Simulation summary

1. GaAlF6 (space group R-3), Ti on Al's site: r²SCAN with HSE06 band edges (0/+1) CTL above the VBM 5.61 eV, donor ionization energy (0/+1) 3.32 eV, acceptor ionization energy (-1/0) 8.62 eV, (-1/0) CTL below the CBM 0.30 eV
2. L10 PdZn (space group P4/mmm), (001) surface, ending in half a plane of Zn over Pd: DFT-r2SCAN direction-averaged surface stress (tensile positive) 0.3 N/m
3. Sc2GeTe4 (space group C2/m, monoclinic), (20-1) surface, top layer Te, then Sc, from the bulk band edges: DFT-HSE06 ionization potential (IP) 5.03 eV
4. YCu7O12 (space group Im-3, cubic), (211) surface, top layer O, then 2 Cu (out of YCu3) and O: DFT-r2SCAN work function 6.38 eV
5. BaSr5Te6 (space group C2/m, monoclinic), (10-1) surface, top layer BaSr5Te6, then BaSr5Te6: r²SCAN+rVV10 direction-averaged surface stress (tensile positive) 0.6 N/m
6. ScCrO3 (space group Pnma), (001) surface, ending in 2 O over O: r²SCAN+U position of filled surface states above the valence band edge 0.24 eV, onset of empty surface states below the bulk CB edge 0.48 eV, direction-averaged surface stress (tensile positive) 2.1 N/m
7. Sr3Ir2C (space group C2/c, monoclinic), (101) surface, top layer Sr, then Ir: DFT-r2SCAN direction-averaged surface stress (tensile positive) 1.4 N/m
8. V5P3 (space group P63/mcm, hexagonal): DFT-r2SCAN enthalpy of formation -0.85 eV/atom
9. HfB12 (space group Fm-3m, cubic), isolated Zn impurity: DFT-r2SCAN (remark: it replaces Hf) solution enthalpy at the solid solubility limit 1.89 eV, volume change of the host lattice 3.0 Å³ per solute atom
10. MoO3 (space group P63/m), Ta on Mo's site: r²SCAN with HSE06 band edges (+1/+2) CTL above the VBM 1.24 eV, (+1/+2) CTL below the CBM 3.08 eV, (0/+1) CTL above the VBM 1.68 eV, donor ionization energy (0/+1) 2.64 eV, acceptor ionization energy (-1/0) 1.96 eV, (-1/0) CTL below the CBM 2.37 eV
11. orthorhombic perovskite CaZrS3, La_{Ca} defect, in the growth limit that most favours this defect: r²SCAN with HSE06 band edges defect formation energy at the valence band maximum (q = +1) -1.89 eV, defect formation energy at the valence band maximum (q = 0) 0.13 eV
12. Sr3Lu2O6 (space group I4/mmm, tetragonal), (101) surface, top layer O, then Lu, from the bulk band edges: DFT-HSE06 ionization potential (IP) 4.96 eV
13. rhodonite (CaMn4Si5O15), (1-11) surface, top layer O, then Mn (out of MnSiO2), O (out of MnO), Mn (out of MnO), SiO2 (out of MnSiO2), O and O, from the bulk band edges: DFT-HSE06 electron affinity χ 1.77 eV
14. NbZn16 (space group Cmcm, orthorhombic), neutral V_{Zn} defect, Wyckoff site 8g, x = 0.16, y = 0.64, z = 0.25, zinc-rich environment: DFT-r2SCAN formation enthalpy 0.19 eV
15. NaErO2 (space group C2/c, monoclinic), N_{O} defect, frac. coords [0.23, 0.31, 0.71], Wyckoff symbol 8f: r²SCAN with HSE06 band edges emission linewidth at 300 K for electron capture by the 0 charge state 0.65 eV
16. MnCrO4 (space group Cmcm, orthorhombic), (011) surface, top layer 4 O, then Cr, from the bulk band edges: DFT-HSE06 ionization potential (IP) 7.03 eV
17. AuSeO3 (space group P-1), (100) surface, ending in O over Se and O: r²SCAN+rVV10 onset of empty surface states below the bulk CB edge 0.13 eV, direction-averaged surface stress (tensile positive) 0.8 N/m
18. Pd2P2O7 (space group C2/c, monoclinic), (100) surface, top layer a half-occupied layer of Pd, then O, from the bulk band edges: DFT-HSE06 ionization potential (IP) 7.31 eV
19. ordered GaSb0.75As0.25 (space group I-42m, tetragonal), (001) surface, top layer a half-occupied layer of Sb, then 2 Ga, from the bulk band edges: DFT-HSE06 ionization potential (IP) 4.96 eV
20. chalcopyrite Ga0.5Al0.5N, N_{Al} defect, in the growth limit that most favours this defect: r²SCAN with HSE06 band edges energy of defect formation with the Fermi level at the gap centre 9.01 eV
21. CoNiAl2 (space group P4/mmm, tetragonal), (100) surface, top layer CoNi, then 2 Al: DFT-r2SCAN work function 4.50 eV
22. beta-Bi2Ti4O11: DFT-r2SCAN cell volume per atom 12.2 Å3/atom; vs experimental value: volume = 12.24 Å³/atom (diffraction)
23. Ti2Ni2AlBi (space group I-42d, tetragonal), V_{Ti} defect: r²SCAN with HSE06 band edges (remark: further charges may be stable) acceptor ionization energy (-1/0) 0.21 eV, (-1/0) CTL below the CBM 0.45 eV, (-2/-1) CTL above the VBM 0.51 eV, (-2/-1) CTL below the CBM 0.15 eV, (-3/-2) CTL above the VBM 0.55 eV, (-3/-2) CTL below the CBM 0.11 eV
24. monoclinic ZrO2 (space group P21/c, monoclinic), Ca_{Zr}–Ca_{Zr} center: DFT-HSE06 (remark: the host may rearrange around Ca_Zr–Ca_Zr(0)) net magnetic moment of the defect with charge 0 0 μB